Rb2NO2Br (Pbca) was studied in r2SCAN, where its r2SCAN-calculated ε_inf equals 2.27.
SnMg16Si7O32 (Cm) was studied in r²SCAN0, where its formation enthalpy equals -3.0 eV/atom.
Within PBEsol, La2CoCuGe2N2 (P-4m2) (remark: the magnetic order is undecided) is found to have a net spin moment of 0.0 μ_B/atom.
Experimentally, Ni9Mg2La (R-3m) has a density of 7.11 g/cm³. Within r2SCAN, Ni9Mg2La (R-3m) is found to have a ρ of 7.39 g/cc, an energy above the convex hull of competing phases of 8 meV per atom, a cohesive energy per atom of 4.30 eV/atom and an electronic DOS g(EF) of 0.67 per eV per atom.
Mg3SbN (Pm-3m) was studied in r2SCAN, where its modulus of elasticity in shear equals 68 GPa and its Young modulus equals 162 GPa.
lithium titanyl arsenate (P21/c) was studied in r²SCAN+rVV10, where its electron density-of-states effective mass equals 10.27 m₀, its valence-band DOS effective mass equals 8.71 m₀, its closest approach in energy of the next band to the lowest conduction band in the vicinity of the CBM equals 0.00 eV, its lightest principal electron mass equals 3.38 m₀, its electron effective mass in the heaviest direction equals 10.35 m₀ and its abs(Ec↑ − Ec↓) equals 0.00 eV.
the (001) La4BaSi3 surface (I4/mcm) was studied in r2SCAN (remark: perhaps lowered by a distortion), where its γ_surf equals 0.9 J/m^2.
Ca5H2Si2O8 (P21/c) was studied in HSE06, where its calculated E_gap equals 5.9 eV.
SnCd14Se16 (Cm) was studied in r²SCAN+rVV10, where its formation enthalpy equals -0.7 eV/atom.
TiMn3N4 (P4/mmm) was studied in r2SCAN, where its fully quasi-harmonic mean linear thermal expansivity at T = 300 K computed with r2SCAN equals 10.3 ppm/K and its proportion of the positive part of the thermal expansion coefficient α at 300 K cancelled by phonons with Grüneisen parameter γ < 0, from the r2SCAN functional equals 2 %.
monocalcium aluminate (Pnma) was studied in an estimate of Ce³⁺'s light (PBEsol ΔSCF and a learned potential's force constants), where its Ce(III) luminescence Stokes shift (est.) equals 0.30 eV and its estimated bandwidth of each component of the Ce³⁺ emission doublet at 300 K equals 231 meV.
Within r2SCAN, Hg2AgBS4 (I-42m) is found to have an energy above the convex hull of competing phases of 40 meV per atom.
Within PBEsol, Ta3In2HSe6 (P63/mcm) is found to have a cell volume per atom of 22 A^3/atom.
TcCuO4 (I-4) was studied in r2SCAN, where its ρ equals 3.03 g/cc and its cohesive energy per atom equals 4.84 eV/atom.
NiPdAl2 (Fm-3m) was studied in r2SCAN, where its net spin moment equals 0.0 μ_B/atom.
La4MgFe2O12 (R-3) was studied in r²SCAN+U, where its modulus of elasticity in shear equals 62 GPa and its Young modulus equals 162 GPa.
Nb4Ta14KSe4 (P4/mmm) was studied in r2SCAN, where its net spin moment equals 0.0 μ_B/atom.
Within r²SCAN+U, Mn8Ca7BTe8O48 (P1) (remark: the magnetic order is undecided) is found to have a net spin moment of 0.0 μ_B/atom.
Within r2SCAN, PdRb2GeO4 (P21) is found to have a net spin moment of 0.0 μ_B/atom.
Within r2SCAN, the (201) CuPt2Sr3 surface (Pnma) is found to have a work function φ of 2.9 eV.
the (112) Al2TaGe surface (I4/mmm) was studied in r2SCAN, where its γ_surf equals 0.8 J/m^2.
Within a learned potential, on slabs that it relaxed and DFT didn't, Hf2B3Sb (P-3m1) is found to have a Wulff-averaged surface energy from slabs optimized by a machine learning interatomic potential without DFT relaxation of 0.55 J/m^2, a percentage area of the dominant form in the equilibrium habit, from slabs optimised with a machine-learned interatomic potential and not DFT of 85 %, a flatness of the equilibrium crystal shape from slabs relaxed with a machine-learning potential rather than DFT of 10.35, an elongation of the equilibrium crystal shape from slabs relaxed with a machine-learned potential rather than DFT of 1 and a Wulff particle sphericity Ψ (surface slabs relaxed by a machine-learning force field, not DFT) of 0.44.
Zn32S31 (P-43m) was studied in r2SCAN, where its formation enthalpy equals -0.9 eV/atom.
Within r²SCAN+rVV10, DyLiTe2 (R-3m) (remark: 4f levels left out) is found to have a calculated E_gap of 1.2 eV.